DFT results

rev-vdW-DF2 run on gold aluminum sulfide AuAlS2 in Ibam, Hg substitutional on Al (Hg_Al), 1 in 8 finished: calculated widest gap near the Fermi level = 1.424 eV, calculated gap between filled and empty levels = 0.000 eV
hybrid DFT (HSE06) run on Cd4Se3Te in Pm finished: calculated widest gap near the Fermi level = 1.224 eV, calculated gap between filled and empty levels = 1.224 eV
hybrid DFT (HSE06) run on barium nitride hydride in R3m, neutral H monovacancy (V_H), 28-atom cell finished: calculated widest gap near the Fermi level = 1.044 eV, calculated gap between filled and empty levels = 1.033 eV, net spin moment of the cell = 1 μB, largest spin moment on one atom = 0.018 μB
HISS+SOC run on gallium aluminum arsenide Ga4Al3As7 in R3, neutral antisite Al on the Ga sublattice (Al_Ga) (site 2 of 2), 42-atom cell finished: calculated widest gap near the Fermi level = 2.412 eV, calculated gap between filled and empty levels = 2.412 eV
DD-r2SCANH run on Rh2O3(II)-type alumina finished: calculated widest gap near the Fermi level = 9.450 eV, calculated gap between filled and empty levels = 9.450 eV; vs experiment: Al2O3 (sapphire, R-3c): band gap 9.0 eV
HISS run on barium copper selenide BaCu4Se3 in Cmcm, neutral Se monovacancy (V_Se) (3-fold site), 32-atom cell finished: calculated widest gap near the Fermi level = 1.379 eV, calculated gap between filled and empty levels = 1.379 eV
DD-RSH-CAM run on francium manganese chloride FrMnCl3 in P63/mmc, Bi substitutional on Mn (Bi_Mn), 1 in 6 finished: calculated widest gap near the Fermi level = 3.219 eV, calculated gap between filled and empty levels = 3.219 eV, net spin moment of the cell = 24 μB, largest spin moment on one atom = 4.671 μB
rMS-RPBEl run on magnesium beryllium phosphide MgBe2P2 in P-3m1, neutral Be monovacancy (V_Be), 45-atom cell finished: calculated widest gap near the Fermi level = 1.000 eV, calculated gap between filled and empty levels = 0.000 eV
hybrid DFT (HSE06) run on KCu2TaSe4 in Pm finished: calculated widest gap near the Fermi level = 2.547 eV, calculated gap between filled and empty levels = 2.547 eV
DFT (r2SCAN) run on zinc gallium selenide in P-42m, Cd substitutional on Zn (Cd_Zn), 25% Cd finished: calculated widest gap near the Fermi level = 1.621 eV, calculated gap between filled and empty levels = 1.621 eV; vs experiment: undoped ZnGa2Se4 (phase not stated): band gap 2.2 eV (298 K, approximate value)
GW (G₀W₀@r2SCAN) run on CuBO2 in I-42d finished: calculated widest gap near the Fermi level = 2.490 eV, calculated gap between filled and empty levels = 2.490 eV
r2SCAN+rVV10 run on ZnAlNO in Pmc21 finished: calculated widest gap near the Fermi level = 2.466 eV, calculated gap between filled and empty levels = 2.466 eV
hybrid DFT (HSE06) run on Cd3ZnS3Te in R3m, Se substituting for Te, 1 in 4 finished: calculated widest gap near the Fermi level = 1.808 eV, calculated gap between filled and empty levels = 1.808 eV
MS2 run on Cu2HfSSe2 in P-1, neutral S monovacancy (V_S), 24-atom cell finished: calculated widest gap near the Fermi level = 0.511 eV, calculated gap between filled and empty levels = 0.511 eV
DSH run on francium manganese chloride Fr2MnCl4 in I4/mmm, Se substitutional on Cl (Se_Cl) (next to 2 Mn), 1 in 16 finished: calculated widest gap near the Fermi level = 3.310 eV, calculated gap between filled and empty levels = 2.928 eV, net spin moment of the cell = 1 μB, largest spin moment on one atom = 4.664 μB
hybrid DFT (HSE06) run on In2Ga3P2Sb3 in Cm, Sn substitutional on In (Sn_In) (next to 2 P and 2 Sb), 1 in 6 finished: calculated widest gap near the Fermi level = 0.407 eV, calculated gap between filled and empty levels = 0.000 eV
LMBJ run on magnesium heptaboride in Imma, Sc substitutional on Mg (Sc_Mg) (12-fold site), 1 in 4 finished: calculated widest gap near the Fermi level = 1.150 eV, calculated gap between filled and empty levels = 0.000 eV; vs experiment: undoped MgB7 (Imma): band gap 1.9 eV (single crystal, UV-vis spectroscopy)
DFT (r2SCAN) run on Zn4As2Se in Cmcm finished: calculated widest gap near the Fermi level = 0.688 eV, calculated gap between filled and empty levels = 0.688 eV
BEEF-vdW run on MgGa2GeN4 in I-42m, S substituting for N, 5% S finished: calculated widest gap near the Fermi level = 2.045 eV, calculated gap between filled and empty levels = 0.000 eV
DFT (PBEsol) run on barium yttrium fluoride BaYF5 in P4/mmm, Gd substitutional on Y (Gd_Y), 1 in 4 finished: calculated widest gap near the Fermi level = 4.146 eV, calculated gap between filled and empty levels = 4.146 eV
DFT (r2SCAN) run on Li2BeSiSe4 in I-4, Zn substitutional on Li (Zn_Li) (site 1 of 2), 6.25% Zn finished: calculated widest gap near the Fermi level = 3.093 eV, calculated gap between filled and empty levels = 0.000 eV
hybrid DFT (HSE06) run on indium sulfide, nanosheet finished: calculated widest gap near the Fermi level = 2.821 eV, calculated gap between filled and empty levels = 2.821 eV
hybrid DFT (HSE06) run on Li4TeO5 in P-1 finished: calculated widest gap near the Fermi level = 5.058 eV, calculated gap between filled and empty levels = 5.058 eV
hybrid DFT (HSE06) run on tetragonal zircon bismuth vanadate, Ru substitutional on Bi (Ru_Bi), 1 in 6 finished: calculated widest gap near the Fermi level = 2.448 eV, calculated gap between filled and empty levels = 2.448 eV, net spin moment of the cell = 5 μB, largest spin moment on one atom = 3.821 μB
hybrid DFT (HSE06) run on magnesium cadmium mercury selenide MgCdHg2Se4 in I-42m finished: calculated widest gap near the Fermi level = 1.141 eV, calculated gap between filled and empty levels = 1.141 eV
hybrid DFT (HSE06) run on intermetallic Ti2Pt2InBi in Fdd2, Ir substitutional on Pt (Ir_Pt), 1 in 8 finished: calculated widest gap near the Fermi level = 1.023 eV, calculated gap between filled and empty levels = 0.000 eV
N12 run on InGa3Al3N7 in R3m, neutral N vacancy (site 2 of 7), 42-atom cell finished: calculated widest gap near the Fermi level = 0.938 eV, calculated gap between filled and empty levels = 0.000 eV
hybrid DFT (HSE06) run on wolframite-type ScNbO4 in P2/c, Ca substituting for Sc, 1 in 4 finished: calculated widest gap near the Fermi level = 3.439 eV, calculated gap between filled and empty levels = 1.361 eV, net spin moment of the cell = 1 μB, largest spin moment on one atom = 0.476 μB; vs experiment: undoped ScNbO4 (monoclinic wolframite-type, P2/c): band gap 4.8 eV (powder, UV-vis diffuse reflectance)
GW (G₀W₀@r2SCAN) run on Cd5S4Se in R-3m, neutral antisite Se on the Cd sublattice (Se_Cd) (site 3 of 3), 30-atom cell finished: calculated widest gap near the Fermi level = 1.078 eV, calculated gap between filled and empty levels = 1.078 eV
hybrid DFT (HSE06) run on cesium copper fluoride Cs3CuF6 in P-1, neutral Cs monovacancy (V_Cs) (8-fold site), 30-atom cell finished: calculated widest gap near the Fermi level = 3.450 eV, calculated gap between filled and empty levels = 0.486 eV, net spin moment of the cell = 5 μB, largest spin moment on one atom = 1.212 μB
HISS run on CaSnAs2O8 in C2/m, neutral O monovacancy (V_O) (site 3 of 3), 48-atom cell finished: calculated widest gap near the Fermi level = 4.590 eV, calculated gap between filled and empty levels = 4.590 eV
DFT (PBEsol) run on nickel bismuth fluoride NiBiF5 in C2/c, S substitutional on F (S_F) (site 1 of 3), 1 in 20 (remark: not the ground state; doubtful: the moment doesn't fit the electron count, so bands are partly filled on this k-mesh) finished: calculated widest gap near the Fermi level = 0.233 eV, calculated gap between filled and empty levels = 0.000 eV